Formula & Space group & experimental value & Theory & Result \\
\hline
AlTiNi$_2$ & Fm-3m & a = 5.865 Å (L2_1) & PBE & lattice constant a 5.900 Å \\
β-FeB & - & ordered moment = 1.1 μB (for Fe, 4 K, magnetisation) & AM05 & spin moment of Fe 1.11 μB \\